Computed values

r²SCAN gives HfV2P(100) surface (Cmcm) (6.7 Å film) a work function of 3.56 eV. HSE12s predicts that WCr(001) surface (P4/nmm) (18.0 Å film) (remark: doubtful: it includes the strain energy of another functional's geometry) has a surface energy of 4.47 J m⁻². v2-sregTM gives Ti2FeIr2PdZnGa (I212121) a magnetization M of 0.04 μB per atom. HSE gives PbSO (P213) a calculated energy band gap of 0.00 eV. HISS predicts that Hg3STe2(010) surface (Cmc21) (3.8 Å film) has a conduction band minimum below the vacuum level of 3.91 eV. AM05 gives Cs2GeBr3Cl2I (Cm) an electron effective mass of 0.42 m_e. HSE gives N substituting for C in HfZrC (P3m1) (1 in 9) a substitution energy E_sub of -1.76 eV. MS-B86bl gives Sn4HgSe5 (C2/m) a DOS within ~0.4 eV of EF of 0.236 states/eV per atom. r2SCAN+D3(BJ) gives Ga4Al2In2Te3SeS4 (Cm) a direction-averaged hole mass mh (harmonic mean) of 0.294 m_e. revM11 gives Rb2CrH5 (P4/mmm) (remark: not the ground state) a calculated widest gap in the density of states around EF of 7.905 eV, a calculated highest occupied to lowest unoccupied eigenvalue gap of 7.905 eV and a largest local spin magnetic moment μ_spin of 3.091 μB. PET-OMat-S (machine-learned potential) predicts that In3P2As (Pm) has a ΔHf of -0.23 eV/atom. rVV10 gives 8H-CdI2 (P3m1) a calculated widest gap in the density of states around EF of 2.014 eV and a calculated highest occupied to lowest unoccupied eigenvalue gap of 2.014 eV. In the lab, CdI2 (phase not stated) shows a band gap of 3.1 eV (bulk). r²SCAN predicts that V2TiGa2 (P4/mbm) has a density of 6.552 g/cc, an average nearest-neighbour interatomic distance of 2.503 Å, a cell parameter a of 6.729 Å, a unit-cell parameter c of 3.238 Å and an average distance between Ti and its 14 nearest neighbours of 2.916 Å. N12 predicts that Mg2CdHgSe4 (P3m1) (remark: doubtful: it includes the strain energy of another functional's geometry) has a ΔHf of -0.69 eV/atom. r2SCAN+D4 predicts that a neutral Ga antisite on the As site (site 1 of 2) in Ga7P2As2Sb3 (Cm) (42-atom cell, from the pure elements) (remark: doubtful) has a defect formation enthalpy ΔHf of 1.88 eV. r²SCAN predicts that YPd8Ga4 (C2/m) has a cell parameter a of 10.26 Å, a length of lattice vector b of 8.784 Å and a unit-cell parameter c of 5.307 Å. MS-PBEl gives A15 Nb3Ge an average volume per atom of 16.9 A^3/atom. Experiment gives it a volume of 17.25 Å³/atom (diffraction). HSE predicts that HC2N3(110) surface (Cmc21) (3.9 Å film) has a slab thickness between the outermost nuclei of 2.918 Å and a minimum interatomic distance of 1.018 Å. PBEsol+DMFT gives a neutral In vacancy in Nb4InC2O (P-6m2) (32-atom cell) a maximum dynamically screened moment of a d shell in the paramagnetic state of 0.064 μB and a highest instantaneous on-site magnetic moment of the d electrons of 1.698 μB. HSE gives BeCdO2(110) surface (I-42d) (6.5 Å film) a calculated energy band gap of 3.20 eV. r2SCAN+D3(BJ) predicts that CdSn2I6 (C2/m) has an average volume per atom of 39.7 A^3/atom. HSE gives BaCu2Se2(11-20) surface (P-3m1) (8.3 Å film) a surface energy of 0.28 J m⁻². GGA-PBEsol gives an Ag-on-Au substitution in Au2Bi3 (P63/mmc) (1 in 12) a DOS within ~0.4 eV of EF of 0.387 states/eV per atom. r²SCAN predicts that Ge2SeTe(11-20) surface (R3m) (6.1 Å film) has a surface energy of 0.35 J m⁻². r²SCAN gives an I-on-Se substitution in a sheet of VSe2 (4.17% I) (remark: doubtful) a work function of 5.14 eV. GGA-PBEsol gives a Rb-on-Ba substitution (site 2 of 2) in Ba2MnO3 (C2/c) (1 in 8) (remark: not the ground state) a total spin moment ms of the cell of 19 μB and a largest local spin magnetic moment μ_spin of 3.682 μB. r2SCAN-L gives A15 Ti3Pt an average volume per atom of 16.0 A^3/atom. In the lab, it shows a volume of 15.91 Å³/atom (diffraction). PET-MAD-S 1.6+D3(BJ) (machine-learned potential) gives CuAgGa2Se4 (I-4) a bulk modulus B of 62 GPa. HSE06+D3(BJ) predicts that an isolated sheet of AgSCO3F3 (R-3) (1 layer) has a conduction band minimum below the vacuum level of 3.35 eV. GGA-PBEsol gives a (110) thin film of Cs2Rh2NiS4 (about 8 Å thick (on the ordered crystal's own axes), with O for the outermost S) a work function of 2.56 eV. HSE predicts that a neutral As vacancy (site 1 of 5) in Ga3Al3PAs5 (P1) (24-atom cell, from the pure elements) (remark: doubtful: it includes the strain energy of another functional's geometry) has a defect formation enthalpy ΔHf of 3.69 eV. PET-MAD-S 1.6 (machine-learned potential) predicts that In2TeS (Ima2) has a highest phonon frequency at q = 0 for the cell used in the calculation of 297.7 1/cm.